{"formula": "KAgAsCl6", "sg": "C2, No. 5", "xc": "r²SCAN", "ΔHf [eV/atom]": -1.0}
{"formula": "SnPb3STeSe2", "sg": "Pmm2", "case": "-1% uniaxial strain along [100]", "xc": "PET-OMat-S (machine-learned potential)", "mean atomic volume [A^3/atom]": 30}
{"formula": "Ag3AuSe2", "sg": "R32, No. 155", "case": "-1% axial strain in the [11-20] direction", "xc": "r²SCAN", "strain energy [meV per atom]": 0.157, "applied uniaxial stress (σ > 0 for tension) [GPa]": -0.222}
{"formula": "CuPt-ordered In2PAs", "sg": "R3m", "xc": "r²SCAN", "unit cell dimension a [Å]": 4.247, "c lattice constant [Å]": 20.82, "mass density [g cm⁻³]": 5.140, "average nearest-neighbour interatomic distance [Å]": 2.581}
{"formula": "NiAuIn", "sg": "Imma, No. 74", "case": "+3% uniaxial deformation along [010], cell otherwise fixed", "xc": "GGA-PBEsol", "near-Fermi-level density of states (DOS, window half-width ≈ 0.2 eV) [states/eV per atom]": 0.441, "strain energy [meV per atom]": 6.576, "applied uniaxial stress (σ > 0 for tension) [GPa]": 3.893}
{"formula": "In3GaAs3Sb", "sg": "Pm, No. 6", "xc": "AM05", "computed VBM–CBM gap [eV]": 0.0}
{"formula": "Ru5Ga", "sg": "Cmmm, No. 65", "xc": "GGA-PBEsol", "remark": "without LO-TO splitting", "highest-frequency Γ mode without LO–TO splitting [cm⁻¹]": 246}
{"formula": "gallium oxide", "sg": "R-3, No. 148", "case": "under 6 GPa", "xc": "GFN1-xTB (tight binding)", "mean atomic volume [A^3/atom]": 10, "expt.": "Ga2O3 (C2/m) at ambient pressure: volume = 10.44 Å³/atom (273 K, diffraction)"}
{"formula": "Zr3C2As", "sg": "P63/mmc, No. 194", "xc": "HSE", "near-Fermi-level density of states (DOS, window half-width ≈ 0.4 eV) [states/eV per atom]": 0.263}
{"formula": "Zn2Si2P3As", "sg": "C2, No. 5", "xc": "vdW-DF3-opt2", "mean atomic volume [A^3/atom]": 20}
{"formula": "W2AlSi3", "sg": "P4mm, No. 99", "xc": "LDA", "mean atomic volume [A^3/atom]": 14}
{"formula": "CaMgSe2", "sg": "R3m, No. 160", "xc": "r²SCANh", "computed lowest direct band-gap energy E_dir [eV]": 3.627}
{"formula": "SrLaAgSeTe2", "sg": "Cmcm, No. 63", "xc": "LDA", "electron effective mass [mₑ]": 0.76}
{"formula": "Ir4Sn7Pb", "sg": "P-43m, No. 215", "xc": "HSE", "computed VBM–CBM gap [eV]": 0.0}
{"formula": "germanium disulfide", "sg": "P41212, No. 92", "xc": "GGA-PBEsol", "highest phonon frequency at q = 0 for the cell used in the calculation [cm⁻¹]": 419.0}
{"formula": "InBi", "sg": "P4/nmm", "case": "+2.25% shear strain between [100] and [001]", "xc": "WC", "remark": "doubtful", "near-Fermi-level density of states (DOS, window half-width ≈ 0.2 eV) [states/eV per atom]": 0.277}